Within HSE06, a sheet of HfZrSn2Se8 is found to have an electron affinity of 5.1 eV.
Within PBEsol, Ti2C (titanium carbide) [R-3m, rhombohedral] (-1.5% (10-10) biaxial strain, out-of-plane dimension fixed) is found to have a mean distance to the nearest neighbour of 2.084 Å, a shortest distance from Ti to its first shell of neighbours of 2.084 Å and a longest distance from Ti to its first shell of neighbours of 2.093 Å.
YTiO3 (yttrium titanium oxide) [R-3c, rhombohedral] was studied in vdW-DF2, where its net moment equals 0.2 μB/atom. Experiment gives YTiO3 (orthorhombic GdFeO3-type perovskite, Pnma) a saturation moment per atom of 0.168 μB (single crystal, 5 K, SQUID magnetometry).
Within PBE+U, Cs2LiCo3F12 [C2/m] is found to have a net moment of 0.2 μB/atom.
Within LDA, InTe [P63/mmc] is found to have a shear modulus (Hill average) of 13.34 GPa, a Young's modulus (Hill average) of 33.85 GPa, an elastic constant C11 of 57.53 GPa, an elastic constant C12 of 18.47 GPa, an elastic constant C13 of 11.18 GPa and an elastic constant C33 of 33.20 GPa.
Within PET-OMAD-S+D3(BJ) (machine-learned potential), CdZnS2 (cadmium zinc sulfide) [P3m1, trigonal] is found to have a bulk modulus of 71 GPa.
Sr2HfZrO6 (strontium hafnium zirconium oxide) [P2_1/c, monoclinic] (+0.8% (001) biaxial strain) was studied in PBE, where its volume equals 14 Å³/atom.
Within revPBE, CdF2 (cadmium fluoride) [P4_2/mnm, tetragonal] (remark: without LO-TO splitting) is found to have a top optical phonon of 425 cm-1. In experiments on CdF2 (Fm-3m), the highest zone-centre phonon is 315 cm⁻¹ (300 K, Raman scattering).
Within PBEsol+D3(BJ), wurtzite CdTe [P63mc] (started as wurtzite) is found to have a bulk modulus of 46 GPa. In experiments on CdTe (cubic ZnS type, F-43m), the bulk modulus is 42 GPa (mean cation polyhedral modulus, equals crystal's by symmetry).
Within RPBE, CrB2 [P63/mmc] (at 8 GPa) is found to have a density of states within about 0.4 eV of the Fermi level of 0.369 states/eV per atom.
Sn3Si [P3m1] (-2% biaxial strain in the (0001) plane) was studied in SevenNet-0 (machine-learned potential), where its volume equals 31 Å³/atom.
Within r2SCAN+SOC, WRuN (tungsten ruthenium nitride) [I-4m2, tetragonal] is found to have a density of states within about 0.2 eV of the Fermi level of 0.724 states/eV per atom.